Simulation summary

Q: What does PET-OMat-S (machine-learned potential) give for Ba2HfSe4 (space group P2_1/m, #11)?
A: The volume per atom is 34.7 Å³ per atom.

Task: estimate the r2SCAN meta-GGA result for LiBa2PtO6 (space group P4/mmm, #123) (P4/mmm order with 33% unlike pairs).
Answer: volume per atom 13.4 Å³ per atom

Task: estimate the r2SCAN meta-GGA result for Mg2Pb2SbPAs2 (space group P1).
Answer: volume per atom 30.0 Å³ per atom

Q: What does r2SCAN meta-GGA give for Sc5Pt4Sn (space group P4/mmm, #123) (+0.8% uniaxial strain along [100]) (remark: doubtful: the k-mesh, or the interpolation on it, may be too coarse)?
A: The volume per atom is 18.9 Å³ per atom.

Task: estimate the SevenNet-0 (machine-learned potential) result for Pb3Bi4 (space group P-43m) (at 2 GPa).
Answer: volume per atom 38.3 Å³ per atom

Q: What does DFT (PBEsol) give for MgAu2Zn6 (space group C2/m, #12)?
A: The volume per atom is 15.7 Å³ per atom.

Task: estimate the HSE06 hybrid DFT result for Ca4SbBr5 (space group C2/m, #12) (+3% uniaxial strain along [010]).
Answer: volume per atom 34.7 Å³ per atom

Q: What does DFT (PBEsol) give for WIn2OF5 (space group I4mm) (at 6 GPa)?
A: The volume per atom is 14.8 Å³ per atom.

Task: estimate the r2SCAN+D3(BJ)-ATM result for C2H4P4 (space group Cc, #9).
Answer: volume per atom 16.7 Å³ per atom

Q: What does DFT (PBEsol) give for BaTiBi2 (space group Cmcm, #63)?
A: The volume per atom is 32.2 Å³ per atom.

Task: estimate the r2SCAN meta-GGA result for V3GeO8 (space group Immm, #71).
Answer: volume per atom 9.7 Å³ per atom

Q: What does PET-OMat-S+D3(BJ) (machine-learned potential) give for Mo3S2Se4 (space group Cm) (+2.25% biaxial strain in the (001) plane)?
A: The volume per atom is 19.6 Å³ per atom.

Q: What does BEEF-vdW give for La2HfRh4Sn3 (space group P-4m2)?
A: The volume per atom is 22.4 Å³ per atom.

Q: What does PET-OMat-S (machine-learned potential) give for WRhPtPd (space group P4mm, #99)?
A: The volume per atom is 15.2 Å³ per atom.

Q: What does HSE06 hybrid DFT give for Hf2N2Se (space group P-3m1)?
A: The volume per atom is 14.7 Å³ per atom.

Task: estimate the HSE06 hybrid DFT result for KAlTe2 (space group Immm).
Answer: volume per atom 40.6 Å³ per atom

Q: What does r2SCAN+rVV10 give for RuNi3Al4 (space group P4/mmm, #123)?
A: The volume per atom is 12.1 Å³ per atom.

Q: What does DFT-LDA give for CdAlBr5 (space group Immm, #71)?
A: The volume per atom is 28.7 Å³ per atom.

Experimentally, C16H11ClO (P1) has a volume of 10.22 Å³/atom (100 K, diffraction).
Q: What does r2SCAN+rVV10+SOC give for C16H11ClO (space group P1, #1)?
A: The volume per atom is 9.8 Å³ per atom.

Q: What does rMS-RPBEl give for NpOs2Si2 (space group I4/mmm)?
A: The volume per atom is 16.3 Å³ per atom.

Task: estimate the DFT (PBEsol) result for ScPdSn2 (space group P4/nmm, #129).
Answer: volume per atom 20.4 Å³ per atom

Q: What does EAM (force field) give for FePd6Ni2 (space group Fmmm) (+1.2% biaxial strain in the (001) plane)?
A: The volume per atom is 13.8 Å³ per atom.

When AuSe (C2/m) is measured, the volume is 23.11 Å³/atom (diffraction).
Task: estimate the r2SCAN meta-GGA result for gold monoselenide (space group I4/m, #87).
Answer: volume per atom 24.6 Å³ per atom

Experimentally, Ca2AuN (Cmcm) has a volume of 19.89 Å³/atom (diffraction).
Task: estimate the DFT (PBEsol) result for Ca2AuN (space group Cmcm).
Answer: volume per atom 19.2 Å³ per atom

Q: What does HSE06+D3 give for C8H4N2Se2 (space group P2_1/c, #14)?
A: The volume per atom is 12.9 Å³ per atom.

Q: What does DFT (PBEsol) give for ε-tungsten semicarbide (+2% biaxial strain in the (11-20) plane)?
A: The volume per atom is 12.6 Å³ per atom.

When Al2Si4O11 (P-1) is measured, the volume is 13.06 Å³/atom (diffraction).
Task: estimate the r2SCAN+D3(BJ) result for dehydroxylated pyrophyllite (Al2Si4O11) (space group P-1, #2).
Answer: volume per atom 12.8 Å³ per atom

Q: What does r2SCAN+SOC give for YAu2Al2 (space group I4/mmm, #139)?
A: The volume per atom is 19.5 Å³ per atom.

Q: What does DFT (PBEsol) give for Pd3InSn2 (space group P-6m2, #187)?
A: The volume per atom is 20.0 Å³ per atom.

Q: What does PET-OMat-S (machine-learned potential) give for AgGa5 (space group I4/mcm, #140)?
A: The volume per atom is 19.4 Å³ per atom.

Q: What does DFT (PBEsol) give for Ti2FeIr2PdZnGa (space group I212121)?
A: The volume per atom is 13.6 Å³ per atom.

Task: estimate the DFT (PBEsol) result for Sc4ZrAg (space group P4/mmm, #123).
Answer: volume per atom 22.0 Å³ per atom